DFT results

Q: What does r²SCAN give for the (11-20) surface of MgBe2P2 (space group P-3m1) (5.4 Å film)?
A: The VBM depth below vacuum is 5.2 eV.

Task: estimate the HSE06 result for ordered Ga0.75Al0.25P0.5As0.5 (space group #42).
Answer: G_VRH 51.00 GPa, Young's modulus (Voigt–Reuss–Hill average) 126.8 GPa, Poisson's ratio νH in the Hill approximation 0.243, hardness (Vickers, empirical estimate) 7.700 GPa, aggregate compressional wave velocity VP 5.900 km/s and vt (polycrystal) 3.437 km/s

Task: estimate the HSEsol result for the (001) surface of Hf5N4 (space group I4/m) (9.1 Å film).
Answer: E_vac − EF 2.8 eV

Q: What does r²SCAN+D3(BJ)-ATM give for the (100) surface of Ga4Al2AsSb5 (space group C2) (6.4 Å film)?
A: The VBM depth below vacuum is 5.0 eV.

Task: estimate the MACE-MPA-0 (machine-learned potential) result for a neutral Zn-on-Sb antisite defect in Zn2TlCsSb2 (space group #164) (24 atoms per supercell, pure elements as reference).
Answer: ΔEf 1.5 eV

Q: What does r²SCAN+D3(BJ)+SOC give for substitutional As on the Se site (site 5 of 8) in ordered PtSe1.6Te0.4 (space group #156) (site fraction 1/24)?
A: The average DOS within approximately ±0.4 eV of the Fermi level is 0.266 states/eV per atom.

Task: estimate the PET-MAD-S 1.6 (machine-learned potential) result for substitutional Al on the Sn site in tin telluride (space group #62) (site fraction 1/16) (remark: doubtful: it includes the strain energy of another functional's geometry).
Answer: ΔE_sub 0.4 eV

Q: What does PET-OMat-S (machine-learned potential) give for AgIn2SbTe2 (space group I-4m2)?
A: The bulk elastic modulus is 36 GPa.

Task: estimate the HSE06 result for the (11-20) surface plane of ordered Ga0.75Al0.25P0.25As0.75 (space group #156) (5.9 Å thick layer).
Answer: conduction band minimum below the vacuum level 4.3 eV

Task: estimate the PET-OMat-S (machine-learned potential) result for the (110) surface plane of In5TiSc4 (space group #123) (8.8 Å thick layer).
Answer: specific surface energy 0.9 J/m²

Q: What does HSE06 give for substitutional Hf on the Ti site in WTa6Ti (space group #200) (site fraction 1/4) (remark: doubtful: it includes the strain energy of another functional's geometry)?
A: The ΔE_sub is 0.5 eV.

Q: What does r²SCAN+SOC give for substitutional Ge on the Al site (site 3 of 3) in SnAl4Ag3Ba2 (space group #21) (site fraction 1/12) (remark: doubtful: it includes the strain energy of another functional's geometry)?
A: The ΔE_sub is -0.3 eV.

Q: What does WC give for Heusler TiCo2Al (space group Fm-3m)?
A: The magnetization M is 0.2 μB per atom.
When it is measured, the saturation moment per atom is 0.185 μB.

Q: What does LDA give for the (100) surface of MnCr2TaO8 (space group Cmmm) (9.5 Å film) (remark: not the ground state; doubtful: it includes the strain energy of another functional's geometry)?
A: The specific surface energy is 1.3 J/m².

Q: What does HSE06+D3 give for a two-dimensional (2D) nanosheet of GaIn2TeSe2 (space group #8) (2L)?
A: The calculated smallest valence-to-conduction band gap at the same k-point is 1.748 eV.

Task: estimate the PBEsol result for the (010) surface plane of ordered Mg0.5Zn0.5O (space group #26) (5.6 Å thick layer).
Answer: VBM depth below vacuum 5.5 eV

Task: estimate the AM05 result for a neutral native Cr interstitial in CdCrO6I (space group #149) (27-atom host supercell) (remark: not the ground state).
Answer: net spin magnetization integrated over the cell 9 Bohr magnetons and largest atomic spin magnetic moment 2.113 Bohr magnetons

Q: What does PBEsol give for Mg3BN3 (space group P4/mmm)?
A: The median optical excitation energy is 6.255 eV.

Task: estimate the BEEF-vdW result for a neutral C interstitial in Zn4Pt4Sr3 (space group #121) (33 atoms per supercell, pure elements as reference) (remark: doubtful: it includes the strain energy of another functional's geometry).
Answer: ΔEf 2.4 eV

Q: What does r²SCAN give for Nb2TiN3 (space group #187)?
A: The average DOS within approximately ±0.4 eV of the Fermi level is 0.353 states/eV per atom.

Q: What does r²SCAN give for AgSbHF5 (space group #107)?
A: The density is 3.766 g/cc, the ⟨dNN⟩ is 1.868 angstrom, the a is 6.062 angstrom, the unit cell dimension c is 7.815 angstrom, the mean F NN distance is 1.928 angstrom and the mean H NN distance is 1.751 angstrom.

Q: What does OFR2 give for Os2Mo2V3Ta (space group #224) (remark: doubtful: it includes the strain energy of another functional's geometry)?
A: The formation energy from the elements is -0.3 eV atom⁻¹.

Q: What does r²SCAN give for P substituting for N (next to 1 Al and 3 Ga) in InGa3Al2N6 (space group P31m) (1 in 18)?
A: The a is 5.626 angstrom, the unit cell dimension c is 5.277 angstrom, the mean distance between the dopant and its 4 nearest neighbours is 2.227 angstrom and the volumetric strain based on volume per atom is 3.663 %.

Q: What does PET-OMat-S (machine-learned potential) give for Fe substituting for Sb (site 2 of 3) in SbTe (space group P-3m1) (1 in 24) (remark: doubtful: it includes the strain energy of another functional's geometry)?
A: The ΔE_sub is 0.8 eV.

Task: estimate the MACE-MPA-0 (machine-learned potential) result for the (100) surface plane of ZnNi2La2 (space group #71) (6.5 Å thick layer).
Answer: specific surface energy 0.9 J/m²

Task: estimate the HSE12s result for the (010) surface of Zr8N2O (space group C2/m) (7.6 Å film).
Answer: E_vac − EF 2.9 eV

Q: What does LDA give for a neutral Sb-on-In antisite defect (next to 3 P and 1 Sb) in ordered InP0.4As0.4Sb0.2 (space group #8) (30 atoms per supercell, pure elements as reference) (remark: doubtful: it includes the strain energy of another functional's geometry)?
A: The ΔEf is 1.7 eV.

Q: What does HSE06 give for substitutional Si on the Ge site in wurtzite-stannite copper zinc germanium sulfide (site fraction 1/4)?
A: The calculated width of the largest electronic gap close to EF is 1.982 eV and the calculated HOMO-LUMO energy gap ΔEHL is 1.982 eV.
Experiment gives undoped Cu2ZnGeS4 (Pmn21) a band gap of 2.07 eV (10 K, polarized absorption).

Q: What does MACE-MPA-0 (machine-learned potential) give for Cu3NiSr2Si2 (space group #156) (remark: without LO-TO splitting)?
A: The ω_max(Γ) is 313 1/cm.

Q: What does r²SCAN+D3(BJ)-ATM give for the (100) surface of Na2CdTiO4 (space group I-4) (5.1 Å film)?
A: The specific surface energy is 0.9 J/m².

Task: estimate the AM05 result for a neutral O-site vacancy (site 1 of 4) in HCuTlSO5 (space group #11) (36-atom host supercell).
Answer: net spin magnetization integrated over the cell 2 Bohr magnetons and largest atomic spin magnetic moment 0.582 Bohr magnetons

Q: What does r²SCAN give for substitutional Se on the O site (site 1 of 4) in Ga4SrO7 (space group #15) (site fraction 1/14)?
A: The a is 14.08 angstrom, the b is 9.537 angstrom, the unit cell dimension c is 5.727 angstrom, the mean distance between the dopant and its 2 nearest neighbours is 2.313 angstrom and the volumetric strain based on volume per atom is 7.248 %.